Computed values

C$_{5}$H$_{10}$N$_{2}$NiO$_{8}$ (space group P-1) by DFT-LDA → volume 8.5 Å3/atom; vs measured: volume = 9.37 Å³/atom (200 K, diffraction)
Ag$_{5}$Au$_{2}$ (space group I4/mmm), biaxial ε$_{∥}$ = +1%, (100) plane by GGA-PBEsol (remark: doubtful: the k-mesh, or the interpolation on it, may be too coarse) → electronic density of states near the Fermi level (within about 0.2 eV) 0.240 states/eV per atom
In$_{2}$HfSiO$_{7}$ (space group Cm), uniaxial strain ∥ [001]: +1.6%, transverse dimensions constant by PET-OMAD-S (machine-learned potential) → strain energy 1.703 meV per atom, stress along the uniaxial loading direction (positive for tension) 2.509 GPa
Sr2CdAl7 (space group P-4m2) by r²SCAN → lowest optical-branch frequency at the BZ center (negative for an imaginary mode) 55.21 cm^-1